DFT results

We ran DFT-PBE on cubic Ti$_{2}$C and found that its cell length a is 8.636 Å, its mass density is 4.445 g cm⁻³ and its mean nearest-neighbour distance is 2.106 Å. In the lab, it shows a = 8.6 Å (ordered carbon vacancies, 33 at.% C).
We ran DFT-PBE on GeTaCSn in Pmm2 (pressure: 15 GPa) and found that its cell length a is 3.076 Å, its cell length b is 3.449 Å, its c is 6.589 Å, its mass density is 9.130 g cm⁻³, its mean nearest-neighbour distance is 2.192 Å and its minimum distance from Ta to its nearest neighbors is 2.025 Å.
When Hf$_{2}$PtNiGe$_{2}$ in P$\bar{4}$m2 (under biaxial strain of +1% in the (001) plane) is calculated with DFT-PBE, the cell length a is 4.281 Å, the c is 6.020 Å, the mass density is 11.38 g cm⁻³, the mean nearest-neighbour distance is 2.587 Å, the minimum distance from Pt to its nearest neighbors is 2.649 Å and the largest Pt–ligand distance in the first coordination shell is 2.667 Å.
When β-Fe$_{2}$PO$_{5}$ is calculated with DFT-r2SCAN, the cell length a is 5.340 Å, the c is 12.49 Å, the mass density is 4.152 g cm⁻³, the mean nearest-neighbour distance is 1.726 Å, the minimum distance from O to its nearest neighbors is 1.529 Å and the largest O–ligand distance in the first coordination shell is 2.054 Å. Experimentally, it has a = 5.336, c = 12.457 Å (293 K, diffraction). Experimentally, Fe2PO5 (Pnma) has a density of 4.18 g/cm³ (single crystal, direct density measurement).
When WSnO$_{4}$ in Pnna (under biaxial strain of +2.4% in the (010) plane) is calculated with DFT-r2SCAN, the cell length a is 5.750 Å, the cell length b is 11.61 Å, the c is 5.132 Å, the mass density is 7.109 g cm⁻³, the mean nearest-neighbour distance is 1.897 Å and the minimum distance from Sn to its nearest neighbors is 2.188 Å. In the lab, WSnO4 (Pnna) shows a = 5.627, b = 11.649, c = 4.997 Å (diffraction, on the paper's own axes).
We ran DFT-r2SCAN on a 2D sheet of SnSSe and found that its cell length a is 3.755 Å, its cell length b is 6.491 Å, its mean nearest-neighbour distance is 2.625 Å and its thickness between the outermost atoms is 3.211 Å.
When SiGe5N8 in Pm (+0.75% uniaxial strain along [001]) is calculated with DFT-r2SCAN, the cell length a is 7.963 Å, the cell length b is 3.049 Å, the c is 8.040 Å, the mass density is 4.952 g cm⁻³, the mean nearest-neighbour distance is 1.806 Å and the minimum distance from N to its nearest neighbors is 1.737 Å.
When Na$_{2}$Re$_{2}$AsP in P4mm is calculated with DFT-PBE, the cell length a is 3.967 Å, the c is 7.199 Å, the mass density is 7.687 g cm⁻³, the mean nearest-neighbour distance is 2.642 Å, the minimum distance from As to its nearest neighbors is 2.547 Å and the largest As–ligand distance in the first coordination shell is 2.547 Å.
When InGaAl₃N₅ (indium gallium aluminum nitride) in #160 is calculated with DFT-PBE, the cell length a is 3.217 Å, the c is 39.78 Å, the mass density is 4.689 g cm⁻³, the mean nearest-neighbour distance is 1.929 Å, the minimum distance from N to its nearest neighbors is 1.871 Å and the largest N–ligand distance in the first coordination shell is 2.088 Å.
When WTiO4 in I-4m2 (at 5 GPa) is calculated with DFT-PBEsol (remark: doubtful: the cell may not be fully relaxed), the cell length a is 3.881 Å, the c is 8.400 Å, the mass density is 7.762 g cm⁻³, the mean nearest-neighbour distance is 1.941 Å, the minimum distance from Ti to its nearest neighbors is 1.941 Å and the largest Ti–ligand distance in the first coordination shell is 2.074 Å.
When Si$_{2}$GeO$_{6}$ in C2 (uniaxial [010] strain of -1%) is calculated with DFT-PBE, the cell length a is 8.794 Å, the cell length b is 4.944 Å, the c is 5.567 Å, the mass density is 3.084 g cm⁻³, the mean nearest-neighbour distance is 1.642 Å and the minimum distance from Ge to its nearest neighbors is 1.745 Å.
We ran DFT-PBE on K$_{2}$TlCrF$_{6}$ in Fm$\bar{3}$m and found that its cell length a is 9.087 Å, its mass density is 3.971 g cm⁻³ and its mean nearest-neighbour distance is 2.260 Å.
We ran DFT (LDA) on MgZnO2 in Cmmm and found that its cell length a is 7.657 Å, its cell length b is 7.707 Å, its c is 3.246 Å, its mass density is 4.219 g cm⁻³ and its mean nearest-neighbour distance is 1.927 Å.
We ran DFT-PBEsol on Pd$_{2}$GeSi in Pmc2$_{1}$ (uniaxial [001] strain of +2%) and found that its cell length a is 3.455 Å, its cell length b is 6.157 Å, its c is 5.732 Å, its mass density is 8.539 g cm⁻³, its mean nearest-neighbour distance is 2.461 Å and its minimum distance from Pd to its nearest neighbors is 2.431 Å.
We ran DFT-PBE on Sc6AlInN8 in P2/m (+0.5% uniaxial strain along [010]) and found that its cell length a is 5.521 Å, its cell length b is 3.206 Å, its c is 10.47 Å, its mass density is 4.769 g cm⁻³, its mean nearest-neighbour distance is 2.212 Å and its minimum distance from In to its nearest neighbors is 2.267 Å.
When HfZrO4 in P21 is calculated with DFT-PBE, the cell length a is 5.175 Å, the cell length b is 5.228 Å, the c is 5.365 Å, the mass density is 7.747 g cm⁻³, the mean nearest-neighbour distance is 2.091 Å and the lattice parameter β (conventional cell) is 99.66 degrees.
When Hf$_{2}$ZrTiO$_{8}$ in I$\bar{4}$2m is calculated with DFT-PBEsol, the cell length a is 5.006 Å, the c is 10.35 Å, the mass density is 7.994 g cm⁻³ and the mean nearest-neighbour distance is 1.975 Å.
When LaYPt$_{4}$Ga$_{4}$ in P4mm (under biaxial strain of +2% in the (001) plane) is calculated with DFT-PBEsol, the cell length a is 4.239 Å, the c is 10.38 Å, the mass density is 11.46 g cm⁻³, the mean nearest-neighbour distance is 2.626 Å, the minimum distance from Ga to its nearest neighbors is 2.402 Å and the largest Ga–ligand distance in the first coordination shell is 2.545 Å.
We ran DFT (LDA) on AuSn4 in Ccce and found that its cell length a is 6.498 Å, its cell length b is 11.67 Å, its c is 6.395 Å, its mass density is 9.202 g cm⁻³, its mean nearest-neighbour distance is 2.838 Å and its minimum distance from Au to its nearest neighbors is 2.838 Å. In experiments on AuSn4 (Ccce), a = 6.516 Å (298 K, Bond X-ray diffractometry, on the paper's own axes). In experiments on AuSn4 (η, PtSn4 type, Aea2), the density is 9.2 g/cm³.
We ran DFT-PBE on LaYO$_{3}$ in P$\bar{3}$m1 and found that its cell length a is 3.810 Å, its c is 12.09 Å, its mass density is 6.030 g cm⁻³ and its mean nearest-neighbour distance is 2.359 Å.
When LaFe$_{4}$Sn$_{2}$ in P4$_{2}$/mnm is calculated with DFT-PBE, the cell length a is 8.022 Å and the c is 4.058 Å.
When pyrochlore AgSbO$_{3}$ is calculated with DFT-PBE, the cell length a is 10.43 Å, the mass density is 6.501 g cm⁻³ and the mean nearest-neighbour distance is 2.122 Å. In experiments on AgSbO3 (Fd-3m), a = 10.244 Å (298 K, diffraction).
When PtPdNi$_{2}$Ge$_{4}$ in Pm (uniaxial [001] strain of -1%) is calculated with DFT-PBE, the cell length a is 5.624 Å, the cell length b is 3.622 Å, the c is 6.005 Å, the mass density is 9.630 g cm⁻³, the mean nearest-neighbour distance is 2.443 Å and the minimum distance from Ni to its nearest neighbors is 2.448 Å.
When alpha-Si3N4 in P31c (-0.5% biaxial strain in the (11-20) plane) is calculated with DFT-PBEsol, the cell length a is 7.751 Å, the c is 5.607 Å, the mass density is 3.181 g cm⁻³, the mean nearest-neighbour distance is 1.728 Å, the minimum distance from Si to its nearest neighbors is 1.721 Å and the largest Si–ligand distance in the first coordination shell is 1.749 Å. Experimentally, unstrained Si3N4 (trigonal, P31c) has a = 7.766, c = 5.615 Å. Experimentally, unstrained Si3N4 (α, P31c) has a density of 3.2 g/cm³ (ceramic, hot pressed).
When Pb$_{3}$ZrTi$_{2}$O$_{9}$ in Pm (uniaxial [010] strain of -1.5%) is calculated with DFT-PBEsol, the cell length a is 5.851 Å, the cell length b is 3.900 Å, the c is 8.970 Å, the mass density is 7.966 g cm⁻³, the mean nearest-neighbour distance is 2.014 Å and the minimum distance from Zr to its nearest neighbors is 1.957 Å.
When Li$_{4}$MnCo$_{3}$O$_{8}$ in R$\bar{3}$m is calculated with DFT-PBE, the cell length a is 5.721 Å, the c is 14.09 Å, the mass density is 4.835 g cm⁻³ and the mean nearest-neighbour distance is 1.986 Å.
When ZrNi$_{5}$ in F$\bar{4}$3m is calculated with DFT (LDA), the cell length a is 6.540 Å, the mass density is 9.134 g cm⁻³ and the mean nearest-neighbour distance is 2.432 Å. Experiment gives ZrNi5 (F-43m) a = 6.71 Å (powder X-ray diffraction).
We ran DFT-r2SCAN on Ag2InSn in Cmmm (+1% biaxial strain in the (010) plane) and found that its cell length a is 6.242 Å, its cell length b is 8.586 Å, its c is 3.186 Å, its mass density is 8.737 g cm⁻³, its mean nearest-neighbour distance is 3.095 Å and its minimum distance from Sn to its nearest neighbors is 3.095 Å.
We ran DFT-PBEsol on BaPbZr$_{2}$O$_{6}$ in Pmm2 and found that its cell length a is 4.149 Å, its cell length b is 5.882 Å, its c is 5.931 Å, its mass density is 7.146 g cm⁻³, its mean nearest-neighbour distance is 2.161 Å and its minimum distance from Zr to its nearest neighbors is 2.003 Å.
We ran DFT-PBEsol on L11 PtCu in R$\bar{3}$m (pressure: 6 GPa) and found that its cell length a is 2.675 Å, its c is 12.65 Å, its mass density is 16.43 g cm⁻³, its mean nearest-neighbour distance is 2.614 Å, its minimum distance from Pt to its nearest neighbors is 2.614 Å and its largest Pt–ligand distance in the first coordination shell is 2.675 Å. Experiment gives PtCu (L1_1 (rhombohedral, ordered), R-3m) at ambient pressure a = 2.7, c = 12.9 Å. Experiment gives PtCu (rhombohedral mineral, R-3m) at ambient pressure a density of 15.63 g/cm³ (calculated from X-ray cell).
When Ca3Co3Cu5Sn4 in Cc is calculated with DFT-PBE, the cell length a is 9.084 Å, the cell length b is 15.73 Å, the c is 7.643 Å and the lattice parameter β (conventional cell) is 90.10 degrees.
When Ti$_{5}$Cr$_{2}$N$_{7}$ in C2/m (C2/m atomic arrangement with 38% mixed pairs) is calculated with DFT-PBEsol, the cell length a is 9.664 Å, the cell length b is 2.963 Å, the c is 8.851 Å, the mass density is 5.811 g cm⁻³, the mean nearest-neighbour distance is 2.052 Å and the lattice parameter β (conventional cell) is 95.56 degrees.